cubic yttrium oxide (Ia$\bar{3}$) / r²SCAN / formation enthalpy: -3.9 eV/atom; vs measured: formation enthalpy -1905 kJ/mol (cubic, 298 K)
Cu$_2$GaAlSe$_4$ (I$\bar{4}$) / r²SCAN / bulk modulus B$_0$: 71 GPa
lanthanum diarsenide (P2$_1$/c) / r²SCAN / atomic volume: 25 A^3/atom; vs measured: LaAs2 (Cc): volume 24.90 Å³/atom (295 K, diffraction)
Ba$_3$As$_2$P (P$\bar{6}$2m) / diffusion Monte Carlo on cohesion (with LDA's fixed nodes) / diffusion Monte Carlo cohesive energy: 3.71 eV/atom